DFT results

(130)-oriented Ba1 Cl1 O2 Sb1 surface (space group Cmcm, no. 63); r2SCAN+rVV10 (remark: about 0.8 eV more on a face of like energy); semi-local DFT electron affinity (EA) 1.81 eV; ionisation potential from a semi-local functional 5.14 eV
Cu2 Mg1 Si1 Te4 (space group I-42m, no. 121); r²SCAN; density 5.15 g/cm3; decomposition energy ΔEd (compound minus competing phases) 24 meV/atom; cohesive energy of the solid 3.25 eV per atom
(100)-oriented Li2WO4-IV surface (space group C2/c, no. 15); r²SCAN; ionization potential (IP) 5.97 eV
Sn2 Zr1 (space group Fddd, no. 70); r²SCAN; bulk elastic modulus 95 GPa
(121)-oriented orthorhombic SrIrO3 surface; r²SCAN; γ_surf 1.30 J/m2
Mg2ZnSeS2 (space group Cmc21); derived from HSE06, and from the study of doping limits (r2SCAN+rVV10, against HSE06's band edges); doping-limit window width 3.54 eV
FeSb2Se4 (space group R-3m); r2SCAN+rVV10; E_form -0.24 eV per atom
La1 Mo1 N3 (space group C2/c, no. 15); HSE; calculated bandgap energy 3.09 eV
SrBi2O4 (space group C2/m); HSE06+D3; E_form -1.75 eV per atom
MnP-type PtGe; r²SCAN; average vacancy-set energy 0.59 eV
Mg2C (space group Fm-3m); r²SCAN; calculated direct band gap 1.99 eV
Pd15 Se32 W1 (space group P-1, no. 2); r²SCAN; bulk elastic modulus 56 GPa
(110)-oriented eta-carbide Mo3Mn3C surface; r²SCAN; γ_surf 2.68 J/m2
calcite-type FeBO3 (space group R-3c); r2SCAN+U; volume per atom 9.0 Å^3/atom; vs experiment: volume 8.95 Å³/atom (diffraction)
Ga5 La3 O12 (space group Ia-3d, no. 230); r²SCAN; surface energy of the most stable (001) termination 1.119 J/m2
(100)-oriented Ca3 F3 N1 surface (space group Pm-3m, no. 221); r2SCAN+rVV10; γ_surf 0.70 J/m2
Al1 Fe3 Mn4 (space group R-3m, no. 166); r²SCAN (remark: 46% if the elements aren't told apart); Wulff area fraction of the main facet family 34 %
Cu3 Pd2 (space group P4/mmm, no. 123); r²SCAN; volume per atom 12.9 Å^3/atom
C2 N4 Si1 (space group Pn-3m, no. 224), start: r²SCAN; GW (G₀W₀@r2SCAN); calculated bandgap energy 6.99 eV
Al1 O4 Sb1 (space group Cmmm, no. 65); r2SCAN+rVV10; E_form -2.38 eV per atom
AgAl8 (space group I4/mmm); r²SCAN; shear modulus G 43 GPa; Young's modulus (Y) 111 GPa
Cu2 Sn1 (space group P4/nmm, no. 129), compare: elements; RPBE; RPBE band gap 0.00 eV
As1 Ga4 Sb3 (space group I-42m, no. 121); r2SCAN+rVV10; density 5.56 g/cm3; decomposition energy ΔEd (compound minus competing phases) 15 meV/atom; cohesive energy of the solid 3.20 eV per atom
NiSnTeO6 (space group P-31c); r2SCAN+U; E_form -1.45 eV per atom
(102)-oriented tetragonal TmAgTe2 surface; r2SCAN+rVV10; γ_surf 0.61 J/m2
FeTa2O6 (space group P42/mnm), (110) surface; PET-MAD; non-dissociative H2O adsorption energy for structures optimised and evaluated with a machine-learning interatomic potential -1.58 eV
(10-10)-oriented Ca7 Cu16 Mg1 S16 surface (space group P-3m1, no. 164); r²SCAN; γ_surf 0.75 J/m2
CuAu-I ordered InGaAs2; HSEsol; calculated direct band gap 0.70 eV; calculated band gap in the presence of spin-orbit coupling 0.58 eV; density 5.59 g/cm3; decomposition energy ΔEd (compound minus competing phases) 22 meV/atom; vs experiment: Ga0.5In0.5As (alloy, F-43m): band gap 0.72 eV (polycrystal, 300 K, direct, n = 5e16 to 2.5e18 cm-3, photoconductivity)
Se3 Te1 Zn4 (space group I-42m, no. 121); r²SCAN; bulk elastic modulus 61 GPa
Au2 Mg5 (space group P63/mmc, no. 194), neutral magnesium monovacancy; r²SCAN; change in net spin moment caused by a single vacancy 0.00 Bohr magnetons
(110)-oriented Mo2 O6 V1 surface (space group P42/mnm, no. 136); r²SCAN; γ_surf 0.92 J/m2
(001)-oriented Fe7 Ga1 surface (space group I4/mmm, no. 139); r²SCAN; γ_surf 2.03 J/m2